Computed values

With DFT (r2SCAN), we obtain for Au₂Ba₃In (P4/mmm, no. 123) a formation energy from the elements of -0.68 eV/atom.
Calculations on SrRh6SbAs3 (P-6m2) with DFT (r2SCAN) yield an absorption cross section per particle volume (C_abs/V) for a small sphere immersed in water, 400 to 700 nm of 15 μm²/μm³ and an absorption cross section per particle volume (C_abs/V) for a small sphere immersed in water, 700 to 1350 nm of 4.8 μm²/μm³.
With DFT (r2SCAN), we obtain for Au₂Ca₅Ir (Pbam, no. 55) an electron occupation of the 5d subshell per iridium atom of 9.0, a centroid of the occupied Ir 5d PDOS (EF = 0) of -1.81 eV, an electron occupation of the 5d subshell per gold atom of 9.9 and a centroid of the occupied Au 5d PDOS (EF = 0) of -4.71 eV.
With DFT (r2SCAN), we obtain for AuIr₂Nb₂ (P4/mbm, no. 127) an electron occupation of the 4d subshell per niobium atom of 4.2, a centroid of the occupied Nb 4d PDOS (EF = 0) of -3.09 eV, an electron occupation of the 5d subshell per iridium atom of 7.9, a centroid of the occupied Ir 5d PDOS (EF = 0) of -3.57 eV, an electron occupation of the 5d subshell per gold atom of 9.6 and a centroid of the occupied Au 5d PDOS (EF = 0) of -4.55 eV.
With DFT (r2SCAN), we obtain for AgIn₂Mg (I4/mmm, no. 139) a density of states at the Fermi energy of 0.30 per eV per atom.
With DFT (r2SCAN), we obtain for Al₃MnNi₂Ti₃ (P6̄2m, no. 189) a formation energy from the elements of -0.39 eV/atom.
Calculations on C₆H₁₈B₁₀O₂ (P1̄, no. 2) with r2SCAN+rVV10 yield an electron occupation of the 2p subshell per oxygen atom of 4.6 and a VBM-referenced center of mass of the occupied O 2p partial DOS of -3.02 eV.
Calculations on Se₆TaTi₂ (P3̄1m, no. 162) with r2SCAN+rVV10 yield a formation energy from the elements of -1.18 eV/atom.
Calculations on AgBr₄Fe (P4̄2c, no. 112) with hybrid DFT (HSE06) yield a calculated E_gap of 2.53 eV.
Calculations on MnFeSi (Pnma) with DFT (r2SCAN) yield an unscreened plasma frequency of 3.17 eV, an rms electron group velocity at EF of 4.15 ×10⁵ m/s, a ρ0 × λ of 23.5 ×10⁻¹⁶ Ω m², a ħω_p,min of 2.85 eV, a largest principal value of ωp of 3.54 eV and a resistivity × MFP along the best axis of 20.8 ×10⁻¹⁶ Ω m².
With DFT (r2SCAN), we obtain for LaPtTl (P6̄2m, no. 189) an unscreened plasma frequency of 3.12 eV, an rms electron group velocity at EF of 3.61 ×10⁵ m/s, a ρ0 × λ of 20.6 ×10⁻¹⁶ Ω m², a ħω_p,min of 2.80 eV, a largest principal value of ωp of 3.68 eV and a resistivity × MFP along the best axis of 14.7 ×10⁻¹⁶ Ω m².
With DFT (r2SCAN), we obtain for AuPb₃ (I4̄2m, no. 121) a formation energy from the elements of -0.07 eV/atom. In the lab, it shows a formation enthalpy of -6.399 kJ/mol (298 K, drop solution calorimetry in liquid lead).